Within HSE, SrAu2GeS2Se2 in P1 is found to have a mass density of 5.742 g/cc, an average distance from each atom to its closest neighbor of 2.396 Å, a unit-cell parameter a of 6.434 Å, a lattice constant b of 7.589 Å and a unit-cell parameter c of 9.205 Å.
Experimentally, Ba2ZnWO6 (Fm-3m) has a = 8.118 Å (diffraction). Within GGA-PBEsol, Ba2ZnWO6 in Fm-3m is found to have a mass density of 7.776 g/cc, an average distance from each atom to its closest neighbor of 2.135 Å, a unit-cell parameter a of 8.090 Å and an average Zn-site bond length (6 nearest neighbors) of 2.115 Å.
Within r²SCAN, CeIrCoSi2 in I-4m2 is found to have a mass density of 9.307 g/cc, an average distance from each atom to its closest neighbor of 2.502 Å, a unit-cell parameter a of 3.993 Å, a unit-cell parameter c of 10.02 Å and an average Ce-site bond length (16 nearest neighbors) of 3.146 Å.
Ge6SiO8 in F-43m was studied in HSE, where its mass density equals 4.046 g/cc, its average distance from each atom to its closest neighbor equals 1.819 Å, its unit-cell parameter a equals 9.904 Å and its average Ge-site bond length (2 nearest neighbors) equals 1.908 Å.
Ba2MgSeO6 in Fm-3m (+1.2% biaxial strain in the (001) plane) was studied in r²SCAN, where its mass density equals 6.157 g/cc, its average distance from each atom to its closest neighbor equals 2.061 Å, its shortest Mg nearest-neighbour distance equals 2.104 Å, its maximum distance from Mg to its first-shell neighbors equals 2.189 Å and its ε_⊥ (normal to the (001) plane) equals -1.128 %.
Sr3Pd in P6_322 was studied in r²SCAN, where its mass density equals 3.540 g/cc, its average distance from each atom to its closest neighbor equals 3.043 Å, its unit-cell parameter a equals 7.458 Å, its unit-cell parameter c equals 7.192 Å and its average Pd-site bond length (6 nearest neighbors) equals 3.043 Å.
VMnFeGa in P4_222 was studied in GGA-PBEsol, where its mass density equals 8.366 g/cc, its average distance from each atom to its closest neighbor equals 2.454 Å, its unit-cell parameter a equals 5.684 Å and its unit-cell parameter c equals 5.688 Å.
YPtNi3Pd in Imma was studied in GGA-PBEsol, where its mass density equals 10.57 g/cc, its average distance from each atom to its closest neighbor equals 2.543 Å, its unit-cell parameter a equals 8.053 Å, its lattice constant b equals 8.899 Å, its unit-cell parameter c equals 4.966 Å and its average Y-site bond length (18 nearest neighbors) equals 3.126 Å.
Within HSE, CsRbAgBi in Amm2 is found to have a mass density of 5.148 g/cc, an average distance from each atom to its closest neighbor of 3.349 Å, a unit-cell parameter a of 6.864 Å, a lattice constant b of 11.57 Å, a unit-cell parameter c of 8.698 Å and a min. NN distance for Bi of 2.792 Å.
Measurements on CeS (Fm-3m) find a density of 5.98 g/cm³ (cubic, theoretical density) and a = 5.78 Å (NaCl type). B1 CeS was studied in GGA-PBEsol, where its mass density equals 6.520 g/cc, its average distance from each atom to its closest neighbor equals 2.799 Å, its unit-cell parameter a equals 5.598 Å and its average Ce-site bond length (6 nearest neighbors) equals 2.799 Å.
Ge3Sn4 in P-3m1 was studied in GGA-PBEsol, where its mass density equals 6.773 g/cc, its average distance from each atom to its closest neighbor equals 2.852 Å, its unit-cell parameter a equals 4.115 Å, its unit-cell parameter c equals 11.58 Å and its average Ge-site bond length (8 nearest neighbors) equals 3.037 Å.
ordered Hf0.5Zr0.5C in P-6m2 was studied in r²SCAN, where its mass density equals 9.562 g/cc, its average distance from each atom to its closest neighbor equals 2.329 Å, its unit-cell parameter a equals 3.309 Å and its unit-cell parameter c equals 21.52 Å.
Within GGA-PBEsol, MnCo7 in Fm-3m (-1% biaxial strain in the (001) plane) is found to have a mass density of 9.441 g/cc, an average distance from each atom to its closest neighbor of 2.424 Å, a shortest Mn nearest-neighbour distance of 2.424 Å, a maximum distance from Mn to its first-shell neighbors of 2.449 Å and an ε_⊥ (normal to the (001) plane) of 1.064 %.
TiRu6Ge6 in P6/mmm was studied in r²SCAN, where its mass density equals 9.120 g/cc, its average distance from each atom to its closest neighbor equals 2.510 Å, its unit-cell parameter a equals 5.423 Å, its unit-cell parameter c equals 7.794 Å and its average Ru-site bond length (10 nearest neighbors) equals 2.644 Å.
Mg2AuInS4 in Amm2 was studied in GGA-PBEsol, where its mass density equals 4.422 g/cc and its average distance from each atom to its closest neighbor equals 2.410 Å.
Within r²SCAN, C15b Laves phase MgCu4Sn (-0.75% uniaxial strain along [001]) is found to have a mass density of 7.740 g/cc, an average distance from each atom to its closest neighbor of 2.598 Å, a shortest Cu nearest-neighbour distance of 2.456 Å, a maximum distance from Cu to its first-shell neighbors of 2.490 Å and a mean transverse strain ε_trans of 0.231 %.